PBE+D3 gives Janus SnSSe [P3m1] (under 1 GPa) a calculated VBM–CBM gap of 0.57 eV. Experimentally, SnSSe (alloy, P-3m1) has a band gap of 1.59 eV (nanostructure, diffuse reflectance).